Computed values

With r²SCAN, we obtain for Ag2GeHgS4 (space group Pc) a frequency of the most intense Raman mode of 352 1/cm, an area % of the strongest Raman peak of 26, a scattering efficiency of the most intense Raman band of 4300 ×10⁻⁹ per cm per sr, a Raman efficiency summed over all modes of 17000 ×10⁻⁹ per cm per sr and a directionally averaged high-frequency permittivity of 7.34. With r²SCAN, we obtain for α-PbO2-type F2Zn a frequency of the most intense Raman mode of 239 1/cm, an area % of the strongest Raman peak of 26, a scattering efficiency of the most intense Raman band of 5.0 ×10⁻⁹ per cm per sr, a Raman efficiency summed over all modes of 19 ×10⁻⁹ per cm per sr and a directionally averaged high-frequency permittivity of 2.44. Calculations on rhombohedral Ca3O5Si (space group R3m) with r²SCAN yield a frequency of the most intense Raman mode of 813 1/cm, an area % of the strongest Raman peak of 23, a scattering efficiency of the most intense Raman band of 17 ×10⁻⁹ per cm per sr, a Raman efficiency summed over all modes of 75 ×10⁻⁹ per cm per sr and a directionally averaged high-frequency permittivity of 3.04. With r2SCAN+rVV10 and r2SCAN, we obtain for NiAs-type MgTe a frequency of the most intense Raman mode of 95 1/cm, an area % of the strongest Raman peak of 100, a scattering efficiency of the most intense Raman band of 52 ×10⁻⁹ per cm per sr, a Raman efficiency summed over all modes of 52 ×10⁻⁹ per cm per sr and a directionally averaged high-frequency permittivity of 7.60. Calculations on Cd5OS4 (space group I-4m2) with r²SCAN yield a frequency of the most intense Raman mode of 298 1/cm, an area % of the strongest Raman peak of 39, a scattering efficiency of the most intense Raman band of 360 ×10⁻⁹ per cm per sr, a Raman efficiency summed over all modes of 930 ×10⁻⁹ per cm per sr and a directionally averaged high-frequency permittivity of 5.72. Calculations on Nb2O6Sn (space group R3m) with r²SCAN yield a frequency of the most intense Raman mode of 648 1/cm, an area % of the strongest Raman peak of 24, a scattering efficiency of the most intense Raman band of 1600 ×10⁻⁹ per cm per sr, a Raman efficiency summed over all modes of 6600 ×10⁻⁹ per cm per sr and a directionally averaged high-frequency permittivity of 5.49. Calculations on CaO8V2Zr (space group I-4m2) with r²SCAN yield a frequency of the most intense Raman mode of 921 1/cm, an area % of the strongest Raman peak of 24, a scattering efficiency of the most intense Raman band of 380 ×10⁻⁹ per cm per sr, a Raman efficiency summed over all modes of 1600 ×10⁻⁹ per cm per sr and a directionally averaged high-frequency permittivity of 4.39. With r²SCAN, we obtain for AgAlS2 (space group Pna21) a frequency of the most intense Raman mode of 288 1/cm, an area % of the strongest Raman peak of 52, a scattering efficiency of the most intense Raman band of 460 ×10⁻⁹ per cm per sr, a Raman efficiency summed over all modes of 890 ×10⁻⁹ per cm per sr and a directionally averaged high-frequency permittivity of 5.22. Calculations on ThZn2 (space group P6/mmm) with r²SCAN yield a frequency of the most intense Raman mode of 191 1/cm. Calculations on PbTi2O5 (space group Pmmn) with r²SCAN yield a frequency of the most intense Raman mode of 865 1/cm, an area % of the strongest Raman peak of 28, a scattering efficiency of the most intense Raman band of 710 ×10⁻⁹ per cm per sr, a Raman efficiency summed over all modes of 2600 ×10⁻⁹ per cm per sr and a directionally averaged high-frequency permittivity of 4.84. With r²SCAN, we obtain for AuBa2O6Y (space group Fm-3m) a frequency of the most intense Raman mode of 659 1/cm, an area % of the strongest Raman peak of 56, a scattering efficiency of the most intense Raman band of 3800 ×10⁻⁹ per cm per sr, a Raman efficiency summed over all modes of 6800 ×10⁻⁹ per cm per sr and a directionally averaged high-frequency permittivity of 5.24. With r²SCAN, we obtain for As2Hf2O12S (space group Cc) a frequency of the most intense Raman mode of 1011 1/cm, an area % of the strongest Raman peak of 8, a scattering efficiency of the most intense Raman band of 31 ×10⁻⁹ per cm per sr, a Raman efficiency summed over all modes of 370 ×10⁻⁹ per cm per sr and a directionally averaged high-frequency permittivity of 2.78. With r²SCAN, we obtain for CuGaS4Sn (space group I-4) a frequency of the most intense Raman mode of 301 1/cm, an area % of the strongest Raman peak of 49, a scattering efficiency of the most intense Raman band of 14000 ×10⁻⁹ per cm per sr, a Raman efficiency summed over all modes of 28000 ×10⁻⁹ per cm per sr and a directionally averaged high-frequency permittivity of 7.21. With r²SCAN, we obtain for AlGaSe6Zn3 (space group R3) a frequency of the most intense Raman mode of 125 1/cm, an area % of the strongest Raman peak of 36, a scattering efficiency of the most intense Raman band of 680 ×10⁻⁹ per cm per sr, a Raman efficiency summed over all modes of 1900 ×10⁻⁹ per cm per sr and a directionally averaged high-frequency permittivity of 6.12. Calculations on Ag2BaGeS2Se2 (space group C2) with r2SCAN+rVV10 and r2SCAN yield a frequency of the most intense Raman mode of 247 1/cm, an area % of the strongest Raman peak of 36, a scattering efficiency of the most intense Raman band of 2900 ×10⁻⁹ per cm per sr, a Raman efficiency summed over all modes of 8000 ×10⁻⁹ per cm per sr and a directionally averaged high-frequency permittivity of 6.55. With r2SCAN+rVV10 and r2SCAN, we obtain for AgAl2CuTe4 (space group I-42m) a frequency of the most intense Raman mode of 146 1/cm, an area % of the strongest Raman peak of 64, a scattering efficiency of the most intense Raman band of 3700 ×10⁻⁹ per cm per sr, a Raman efficiency summed over all modes of 5800 ×10⁻⁹ per cm per sr and a directionally averaged high-frequency permittivity of 8.17. Calculations on O6Sr2TeZn (space group C2/m) with r²SCAN yield a frequency of the most intense Raman mode of 737 1/cm, an area % of the strongest Raman peak of 81, a scattering efficiency of the most intense Raman band of 830 ×10⁻⁹ per cm per sr, a Raman efficiency summed over all modes of 1000 ×10⁻⁹ per cm per sr and a directionally averaged high-frequency permittivity of 3.92. Calculations on defect chalcopyrite CdIn2Te4 (space group I-4) with r2SCAN+rVV10 and r2SCAN yield a frequency of the most intense Raman mode of 98 1/cm, an area % of the strongest Raman peak of 61, a scattering efficiency of the most intense Raman band of 15000 ×10⁻⁹ per cm per sr, a Raman efficiency summed over all modes of 25000 ×10⁻⁹ per cm per sr and a directionally averaged high-frequency permittivity of 8.45. With r2SCAN+rVV10 and r2SCAN, we obtain for AlCuP2Se6 (space group R3) a frequency of the most intense Raman mode of 215 1/cm, an area % of the strongest Raman peak of 50, a scattering efficiency of the most intense Raman band of 13000 ×10⁻⁹ per cm per sr, a Raman efficiency summed over all modes of 25000 ×10⁻⁹ per cm per sr and a directionally averaged high-frequency permittivity of 7.94. Calculations on SrZnPF (space group P4/nmm) with r²SCAN yield a frequency of the most intense Raman mode of 234 1/cm, an area % of the strongest Raman peak of 28, a scattering efficiency of the most intense Raman band of 200 ×10⁻⁹ per cm per sr, a Raman efficiency summed over all modes of 730 ×10⁻⁹ per cm per sr and a directionally averaged high-frequency permittivity of 6.24. Calculations on GeMg2N4Si (space group Pmn2_1) with r²SCAN yield a frequency of the most intense Raman mode of 650 1/cm, an area % of the strongest Raman peak of 20, a scattering efficiency of the most intense Raman band of 61 ×10⁻⁹ per cm per sr, a Raman efficiency summed over all modes of 310 ×10⁻⁹ per cm per sr and a directionally averaged high-frequency permittivity of 4.40. In the lab, Dy2O7Ti2 (Fd-3m) shows an electronic permittivity of 5 (parameter of oscillator fit to infrared reflectivity). Calculations on pyrochlore Dy2O7Ti2 with r²SCAN yield a frequency of the most intense Raman mode of 313 1/cm, an area % of the strongest Raman peak of 62, a scattering efficiency of the most intense Raman band of 630 ×10⁻⁹ per cm per sr, a Raman efficiency summed over all modes of 1000 ×10⁻⁹ per cm per sr and a directionally averaged high-frequency permittivity of 5.42. Calculations on CMgO3 (space group P321) with r²SCAN yield a frequency of the most intense Raman mode of 1104 1/cm, an area % of the strongest Raman peak of 52, a scattering efficiency of the most intense Raman band of 35 ×10⁻⁹ per cm per sr, a Raman efficiency summed over all modes of 68 ×10⁻⁹ per cm per sr and a directionally averaged high-frequency permittivity of 2.65. With r²SCAN, we obtain for Rb2ThF6 (space group P-62m) a frequency of the most intense Raman mode of 442 1/cm, an area % of the strongest Raman peak of 31, a scattering efficiency of the most intense Raman band of 15 ×10⁻⁹ per cm per sr, a Raman efficiency summed over all modes of 49 ×10⁻⁹ per cm per sr and a directionally averaged high-frequency permittivity of 2.29. Calculations on Ag4CdS7Si2 (space group Cc) with r²SCAN yield a frequency of the most intense Raman mode of 359 1/cm, an area % of the strongest Raman peak of 15, a scattering efficiency of the most intense Raman band of 430 ×10⁻⁹ per cm per sr, a Raman efficiency summed over all modes of 2900 ×10⁻⁹ per cm per sr and a directionally averaged high-frequency permittivity of 5.95. With r²SCAN, we obtain for Sr2B5O9(OH)·H2O (space group P1) a frequency of the most intense Raman mode of 3786 1/cm, an area % of the strongest Raman peak of 7, a scattering efficiency of the most intense Raman band of 6.3 ×10⁻⁹ per cm per sr, a Raman efficiency summed over all modes of 94 ×10⁻⁹ per cm per sr and a directionally averaged high-frequency permittivity of 2.64. With r2SCAN+rVV10 and r2SCAN, we obtain for BFO (space group Cm) a frequency of the most intense Raman mode of 814 1/cm, an area % of the strongest Raman peak of 67, a scattering efficiency of the most intense Raman band of 26 ×10⁻⁹ per cm per sr, a Raman efficiency summed over all modes of 38 ×10⁻⁹ per cm per sr and a directionally averaged high-frequency permittivity of 2.10. With r²SCAN, we obtain for As2O8Zn3 (space group P2_1/c) a frequency of the most intense Raman mode of 852 1/cm, an area % of the strongest Raman peak of 38, a scattering efficiency of the most intense Raman band of 210 ×10⁻⁹ per cm per sr, a Raman efficiency summed over all modes of 550 ×10⁻⁹ per cm per sr and a directionally averaged high-frequency permittivity of 3.17. With r²SCAN, we obtain for FOY (space group P2_1/c) a frequency of the most intense Raman mode of 525 1/cm, an area % of the strongest Raman peak of 14, a scattering efficiency of the most intense Raman band of 21 ×10⁻⁹ per cm per sr, a Raman efficiency summed over all modes of 140 ×10⁻⁹ per cm per sr and a directionally averaged high-frequency permittivity of 3.07. Calculations on CaP4Sr2 (space group Fdd2) with r2SCAN+rVV10 and r2SCAN yield a frequency of the most intense Raman mode of 350 1/cm, an area % of the strongest Raman peak of 18, a scattering efficiency of the most intense Raman band of 2500 ×10⁻⁹ per cm per sr, a Raman efficiency summed over all modes of 14000 ×10⁻⁹ per cm per sr and a directionally averaged high-frequency permittivity of 8.52. Calculations on CdIn4I6 (space group P4/mnc) with r2SCAN+rVV10 and r2SCAN yield a frequency of the most intense Raman mode of 64 1/cm, an area % of the strongest Raman peak of 23, a scattering efficiency of the most intense Raman band of 1500 ×10⁻⁹ per cm per sr, a Raman efficiency summed over all modes of 6600 ×10⁻⁹ per cm per sr and a directionally averaged high-frequency permittivity of 7.64. Calculations on BeTe4Zn3 (space group I-42m) with r2SCAN+rVV10 and r2SCAN yield a frequency of the most intense Raman mode of 89 1/cm, an area % of the strongest Raman peak of 22, a scattering efficiency of the most intense Raman band of 310 ×10⁻⁹ per cm per sr, a Raman efficiency summed over all modes of 1400 ×10⁻⁹ per cm per sr and a directionally averaged high-frequency permittivity of 7.60.